Calculated properties

According to HSE06, WTi4 (space group C2/m) (on the lattice of WMo4) has a theoretical Eg of 0.00 eV. At the optB86b-vdW level, Ag (elemental silver) (space group Fm-3m) (+3% biaxial strain in the (111) plane) shows a density of states within about 0.2 eV of the Fermi energy of 0.270 states/eV per atom, a Fermi velocity averaged over the Fermi surface of 14.10 10⁵ m/s, a polarization-averaged intraband plasma energy of 9.016 eV, an unscreened plasma energy in the basal plane of 8.950 eV, a c-axis unscreened plasma energy of 9.146 eV and an orientationally averaged ρλ figure of merit of 8.690 10⁻¹⁶ Ω m². As measured, unstrained Ag (Fm-3m) has a plasma energy of 9.2 eV (Drude plasma energy), a plasma energy of 8.9 eV (Drude fit to optical data) and a plasma energy of 9.2 eV (Drude fit with constant interband permittivity). According to HSE12s, LaPt2Al (space group R-3m) has a lowest zone-centre optic mode frequency (negative when imaginary) of 90.47 cm-1. According to r2SCAN, La2TaNbSe8 (space group C2) has a cell volume per atom of 26.9 A^3/atom. According to LDA+SOC, Cd3Mg2Te5 (space group I-4m2) (remark: doubtful: it includes the strain energy of another functional's geometry) has a formation enthalpy of -0.53 eV per atom. According to HSE06, WSnO4 (space group Pnna) (+2.25% biaxial strain in the (100) plane) (remark: doubtful: two programs disagree under PBEsol) has a theoretical Eg of 2.53 eV. In the lab, unstrained WSnO4 (α, orthorhombic, Pnna) shows a band gap of 1.7 eV. According to r2SCAN, Pd5Al (space group P4/mmm) has a ρλ along the c-axis of 12.76 10⁻¹⁶ Ω m². According to LDA, NbW5V2 (space group I4/mmm) has a cell volume per atom of 14.9 A^3/atom. According to r2SCAN, YTiPO (space group P4/nmm) has a cell volume per atom of 16.7 A^3/atom. According to CHGNet 0.3.0 (machine-learned potential), CrNiO3 (space group R-3) (remark: without LO-TO splitting) has an ω_max(Γ) of 505 cm-1. At the r2SCAN level, Rh3Zn2Sb (space group P-3m1) (+3% uniaxial strain along [11-20]) shows a lowest zone-centre optic mode frequency (negative when imaginary) of 89.25 cm-1. At the r2SCAN level, ScAuO2 (space group R-3m) shows a formation enthalpy of -2.46 eV per atom. According to r2SCAN, Sn2PbSiO8 (space group C2/m) has a theoretical minimum direct energy gap of 0.944 eV. At the PBEsol level, MgCu2Zn4 (space group I4/mmm) shows a ρ(300 K) of 8.4 μΩ·cm. At the HSE06 level, LaCuOS (lanthanum copper oxysulfide) (space group Cmme) shows a theoretical minimum direct energy gap of 2.476 eV. Experimentally, LaCuOS (P4/nmm) has a band gap of 3.1 eV (298 K). At the r2SCAN level, CsLiMnTe2 (space group I-4m2) (+1.6% biaxial strain in the (001) plane) (remark: not the ground state) shows a lowest zone-centre optic mode frequency (negative when imaginary) of 47.63 cm-1. According to vdW-DF-C09, Pt3Si (space group Pm-3m) has a density of states within about 0.2 eV of the Fermi energy of 0.363 states/eV per atom and a Fermi velocity averaged over the Fermi surface of 3.226 10⁵ m/s. According to PET-OMAD-S (machine-learned potential), In2AlGaAs2Sb2 (space group Pm) (+1.5% biaxial strain in the (001) plane) has an elastic strain energy of 3.847 meV per atom and an average in-plane normal stress (+ tensile, − compressive) of 1.434 GPa. At the optB88-vdW level, YCuS2 (space group P-421m) shows an electron effective mass m* of 0.37 m_0. According to r2SCAN, Ba2RuGaO6 (space group Fm-3m) (remark: not the ground state) has a magnetization M of 0.30 Bohr magnetons per atom. According to Tersoff (force field), Si5C3 (space group R3m) (+2% uniaxial strain along [0001]) has a cell volume per atom of 12.2 A^3/atom. At the vdW-DF-cx level, ScInAl2N4 (space group P-4m2) shows a theoretical Eg of 2.03 eV. At the r2SCAN level, Al5P3As2 (space group R3m) (+1.2% biaxial strain in the (0001) plane) shows an elastic strain energy of 3.597 meV per atom and an average in-plane normal stress (+ tensile, − compressive) of 2.213 GPa. According to optPBE-vdW, hexagonal zirconium monoxide has a cell volume per atom of 13.1 A^3/atom. In experiments on ZrO (Fm-3m), the volume is 12.33 Å³/atom (diffraction). According to PBEsol, Sr2Zn2In2GaPb3 (space group C2) has a compression modulus of 42 GPa. According to HSEsol, LiAgAl2S4 (space group I-4) has a C13 of 52.42 GPa, a C33 of 77.19 GPa, a C44 of 33.55 GPa, a ν_VRH of 0.327, a polycrystalline P-wave velocity of 5.474 km/s and a polycrystalline shear wave velocity of 2.778 km/s. According to r2SCAN, Nb2Mo3 (space group R-3m) (at 6 GPa) (remark: without LO-TO splitting) has an ω_max(Γ) of 256 cm-1. According to PBEsol, BaPt2Cu4 (space group I4/mmm) has a ρ(300 K) of 22.4 μΩ·cm. At the HSE06 level, Co2GaAl (space group P4/mmm) shows a formation enthalpy of -0.29 eV per atom. According to PBEsol, RbMgAgTe2 (space group I-4m2) has a shear modulus (VRH average) of 10.85 GPa, a Young's modulus (Voigt–Reuss–Hill average) of 28.16 GPa, a C11 of 53.47 GPa, a C12 of 8.94 GPa and a C13 of 12.71 GPa. At the HSE06 level, K3Sb (space group P63/mmc) shows a theoretical Eg of 0.92 eV. Experimentally, it has a band gap of 1.1 eV (hexagonal, n-type photocathode). At the optB88-vdW level, rock-salt strontium selenide shows a theoretical Eg of 2.53 eV. Experiment gives it a band gap of 3.81 eV (NaCl type, single crystal, 2 K, indirect, X conduction band to Gamma valence band).